Simulation summary

orthorhombic NbMoO4 in Cmmm, orthorhombic
functional: GGA-PBE
cell volume per atom: 12 Å3/atom

tetragonal ordered SrZr0.5Ti0.5O3 in I4/m, tetragonal
functional: GGA-PBE
cell volume per atom: 13 Å3/atom

orthorhombic ordered Sn0.75Ge0.25O2 in Cmmm, orthorhombic
functional: GGA-PBEsol
cell volume per atom: 11 Å3/atom

wurtzite ZnO in P63mc
functional: DFT-LDA
cell volume per atom: 12 Å3/atom
lab value: volume = 11.80 Å³/atom (diffraction)

InAlNAs in P3m1, on the lattice of InGaNAs
functional: GGA-PBEsol
density of electronic states g(E) within roughly 0.2 eV on either side of the Fermi level: 0.109 states/eV per atom

rhombohedral CdInAlO4 in R3m, rhombohedral, strained +2.25% in shear between [11-20] and [0001]
functional: GGA-PBE
calculated E_g: 0.9 eV

trigonal tritin tetranitride (Sn3N4) in P31c, trigonal
functional: HSE06@PBE
calculated E_g: 1.4 eV
lab value: Sn3N4 (γ, spinel, Fd-3m): band gap = 1.55 eV

orthorhombic ordered CsPbCl1.5I1.5 in Pmm2, orthorhombic, under 1 GPa
functional: GGA-PBE
cell volume per atom: 43 Å3/atom

hexagonal TaNb2Fe9 in P63mc, hexagonal
functional: GGA-PBE
ΔH_f: -0.1 eV atom⁻¹

SiSSe in P3m1
functional: optB88-vdW
remark: doubtful
m_h* (harmonic average over directions): 0.601 m0

orthorhombic SnSi11 in C222, orthorhombic
functional: r²SCAN
cell volume per atom: 16 Å3/atom

alpha-quartz silicon(IV) oxide in P3121, trigonal, +3% biaxial strain parallel to (11-20), zero out-of-plane strain
functional: GGA-PBE
calculated E_g^dir: 5.656 eV
lab value: unstrained SiO2 (P42/mnm): optical gap = 8.75 eV (single crystal, 290 K, optical absorption threshold)

hexagonal ordered Sn0.5Ge0.5 in P-6m2, hexagonal, +3% equibiaxial strain in (11-20)
functional: GFN1-xTB (tight binding)
elastic strain energy: 17.08 meV/atom
average in-plane normal stress (+ tensile, − compressive): 3.143 GPa

orthorhombic Cu6SbAsSe8 in Amm2, orthorhombic, +1.5% equibiaxial strain in (001)
functional: r²SCAN
density of electronic states g(E) within roughly 0.4 eV on either side of the Fermi level: 0.348 states/eV per atom
elastic strain energy: 2.171 meV/atom
average in-plane normal stress (+ tensile, − compressive): 1.026 GPa

cubic Fe3AlH in Pm-3m, cubic, [110] axis strained by -2.4%, remaining dimensions unchanged
functional: DFT-LDA
density of electronic states g(E) within roughly 0.2 eV on either side of the Fermi level: 1.095 states/eV per atom
spin polarization near E_F: -43.57 %
largest local magnetic moment (spin contribution): 1.877 μ_B

tetragonal La2Sb in I4/mmm, tetragonal, using the Ca2Sb cell parameters
functional: GGA-PBEsol
density of electronic states g(E) within roughly 0.2 eV on either side of the Fermi level: 1.363 states/eV per atom

B1 lithium fluoride
functional: MACE-MPA-0 (machine-learned potential)
cell volume per atom: 9 Å3/atom
lab value: volume = 8.17 Å³/atom (diffraction)

orthorhombic GaAl2AsSb2 in Imm2, orthorhombic, under 3 GPa
functional: PET-OMat-S (machine-learned potential)
softest optical mode frequency at q = 0 (negative if unstable): 58.23 cm-1

tetragonal SnCdS2 in P4/mmm, tetragonal, under uniaxial strain of +2% in the [100] direction
functional: PET-OMAD-S (machine-learned potential)
softest optical mode frequency at q = 0 (negative if unstable): 48.79 cm-1

tetragonal Au2HgSiTe4 in I-42m, tetragonal
functional: r²SCAN
ΔH_f: -0.1 eV atom⁻¹

MgCdAl4O8 in F-43m, +3% biaxial strain in the (001) plane
functional: GGA-PBE
calculated E_g^dir: 3.239 eV

forsterite (dimagnesium silicate), under 2.5 GPa
functional: r²SCAN
lattice parameter a: 10.08 Å
cell length b: 5.925 Å
c: 4.728 Å
volumetric mass density: 3.308 g/cm^3
nearest-neighbor distance averaged over all atoms: 1.749 Å
shortest Mg–neighbor distance in the first coordination shell: 2.027 Å
lab value: Mg2SiO4 (Pnma): a = 10.207, b = 5.984, c = 4.754 Å (diffraction, on the paper's own axes); Mg2SiO4 (forsterite, Pnma) at ambient pressure: density = 3.2 g/cm³ (specific gravity)

cubic cupric sulfate (CuSO4) in F-43m, cubic
functional: PBE+D3(BJ)
density of electronic states g(E) within roughly 0.2 eV on either side of the Fermi level: 0.954 states/eV per atom
spin polarization near E_F: -98.63 %
largest local magnetic moment (spin contribution): 0.609 μ_B
lab value: CuSO4 (CuSO4 type, Pnma): ordered moment = 0.8 μB (for Cu, neutron diffraction)

monoclinic AlGa5N6 in Cm, monoclinic
functional: GFN1-xTB (tight binding)
cell volume per atom: 13 Å3/atom